DFT results

Ca₃Pd₂ (P4/mbm), (101) facet, 14.5 Å thick film
functional: DFT-PBEsol
surface energy per unit area: 0.9 J/m2

CaIrSn (P4/nmm), (100) facet, 6.6 Å thick film
functional: DFT (r2SCAN)
mean nearest-neighbour distance: 2.734 Å
film thickness measured between the outermost atomic centers: 4.932 Å
minimum interatomic distance: 2.612 Å

ordered GeS₀.₅Se₀.₅ (Pmc2₁), isolated sheet, 2 ML
functional: DFT (LDA)
remark: doubtful
VBM depth below vacuum: 4.6 eV
lab value: GeS0.5Se0.5 (alloy, Pnma): ionisation energy 5.6 eV (XPS)

In₄B₄P₂Sb₃As₃ (Fmm2)
functional: DFT (LDA)
remark: doubtful: it includes the strain energy of another functional's geometry
mixing energy relative to In₂B₂PSb₃ and In₂B₂PAs₃ in the P4̄m2 structure: -2.154 meV per atom